Calculated properties

rock-salt sodium fluoride [Fm-3m] | AM05 | calculated band gap: 6.17 eV [expt.: band gap 11.6 eV (NaCl structure)]
Zr2SSe3 [C2] | DFT (PBE) | calculated band gap: 1.58 eV
intermetallic WMoIrPt [Pmm2] | r2SCAN meta-GGA | calculated band gap: 0.00 eV
SnMo3Te8 [Pmm2] | optB86b-vdW | calculated band gap: 0.00 eV
InGaS2 (indium gallium sulfide) [P-3m1] | HSE06@PBE | calculated band gap: 1.79 eV
BeSeO4 [I-4], on the lattice of BeSO4 | r2SCANh | calculated band gap: 6.22 eV
NaNbO3 [R3c] | HSE06@PBE | calculated band gap: 4.69 eV [expt.: NaNbO3 (Pbcm): band gap 3.4 eV (approximate typical value)]
Sn3Se2Te [I4/mmm], (100) biaxial strain, ε = +2% | mBJ | calculated band gap: 0.00 eV
SiH [P-3m1] | GW (G0W0@PBE) | calculated band gap: 3.05 eV
Ca2TiPbO6 (calcium titanium lead oxide) [Amm2] | DFT (PBE) | calculated band gap: 0.65 eV
intermetallic Ag2CuAl [P4/mmm], P = 8 GPa | rSCAN | calculated band gap: 0.00 eV
NiAg [Cmmm] | revPBE | calculated band gap: 0.00 eV
B6As [R-3m] | HSE06@PBE | calculated band gap: 3.38 eV [expt.: band gap 3.47 eV]
Ge3SiC [R3m], -3% [0001] uniaxial strain, lateral dimensions fixed | DFT (PBEsol) | calculated band gap: 0.00 eV
AlB5P6 [P-62m], P = 2 GPa | PBE+D4 | calculated band gap: 0.00 eV
Pb3ZrHf2O9 (lead zirconium hafnium oxide) [P4mm] | HSE06 hybrid DFT | calculated band gap: 3.23 eV
Zr2N2O [Cc] | HSE06 hybrid DFT | calculated band gap: 3.17 eV
CdZnSSe [P3m1], (0001) biaxial strain, ε = +1.5% | HSE06@PBE | calculated band gap: 1.68 eV [expt.: Cd0.5Zn0.5S0.5Se0.5 (wurtzite, P63mc): band gap 2.43 eV (film, 300 K, optical transmission)]
8H-silicon carbide, [1-100] axis strained uniaxially by +1.6% | GFN1-xTB (tight binding) | calculated band gap: 2.09 eV [expt.: unstrained SiC (8H, P63mc): band gap 2.86 eV (indirect, exciton gap)]
MgCdSn2O6 [R3], -1% biaxial strain in the (0001) plane | HSE06@PBE | calculated band gap: 3.21 eV
In2Ga3P3As2 [Cm], biaxially strained by -2.25% in the (100) plane, cell otherwise fixed | HSE06@PBE | calculated band gap: 1.44 eV
zinc-blende MgSe [F-43m] | HSEsol | calculated band gap: 3.53 eV [expt.: band gap 4.05 eV (zinc blende, 300 K)]
rhombohedral LaAlO3 [R-3c], +3% biaxial strain in the (11-20) plane, other dimensions held | HSE06@PBE | calculated band gap: 5.26 eV [expt.: unstrained LaAlO3 (R-3c): band gap 5.6 eV (single crystal, optical measurement)]
Zn4S3Te [Cm], biaxially strained by -3% in the (001) plane, cell otherwise fixed | HSE06@PBE | calculated band gap: 1.83 eV
CoNiSi4 (cobalt nickel silicide) [R-3m], +3% [0001] uniaxial strain, lateral dimensions fixed | PW91 | calculated band gap: 0.00 eV
LaLuAl2O6 (lanthanum lutetium aluminum oxide) [I-42m] | HSE06@PBE | calculated band gap: 5.61 eV
MoSSe [P-6m2] | DFT-LDA | calculated band gap: 0.70 eV [expt.: MoSSe (P3m1): optical gap 1.68 eV (film, 1 layer, photoluminescence)]
Sr2HfZrO6 [Amm2], at 12 GPa | r2SCAN meta-GGA | calculated band gap: 4.19 eV
Li2KInF6 [Fm-3m] | PBE0@PBE | calculated band gap: 7.13 eV
AlB7N8 [P-6m2] | HSE06 hybrid DFT | calculated band gap: 4.59 eV
orthorhombic ZnGeN2 [Pna21] | mBJ | calculated band gap: 3.16 eV [expt.: band gap 3.2 eV (powder, diffuse reflectance at room temperature)]
SiS2-type beryllium chloride, (001) biaxial strain, ε = +1.2% | r2SCAN+D3(BJ) | calculated band gap: 7.13 eV